| Crystal | Symmetry | System | observed | Theory | Remark | Work function [eV] |
|---|---|---|---|---|---|---|
| CsCl-type CoFe(110) | - | 10.0 Å thick layer | - | PBEsol | - | 4.22 |
| hcp Ni(0001) | - | 18.1 Å thick layer | Ni (Fm-3m): work function 5.15 eV (clean metal electrode) | LDA | - | 5.50 |
| rhombohedral CoTiO3(0001) | R-3 | 18.4 Å thick layer | - | PBEsol | - | 4.76 |
| cubic AuIn2(111) | Fm-3m | 15.5 Å thick layer | - | PBE | - | 3.86 |
| 1T-PtSSe | - | nanosheet, N = 3 layers | - | PBE+D3(BJ) | doubtful | 5.60 |
| tetragonal MoGeSi(110) | I4mm | 11.5 Å thick layer | - | PBEsol+SOC | - | 4.27 |
| Au | Fm-3m | (111) surface, 14.1 Å film | work function 5.31 eV ((111) face) | MS2 | - | 5.29 |
| Lu | P63/mmc | (0001) surface, 8.0 Å film | Lu (hcp, P63/mmc): work function 3.3 eV | PBE | - | 2.73 |
| monoclinic Sn2PbSi(010) | P21/m | 6.7 Å thick layer | - | LDA | - | 4.72 |
| TiSi | Cmmm | (100) surface, 9.0 Å film | - | r2SCAN | - | 3.88 |
| 1T-TaS2 | P-3m1 | sheet, 4 layers | TaS2 (P-3m1): work function 5.2 eV | PBE+D3(BJ) | - | 5.12 |
| cubic TaRu3(111) | Pm-3m | 8.9 Å thick layer | - | PBEsol | - | 4.85 |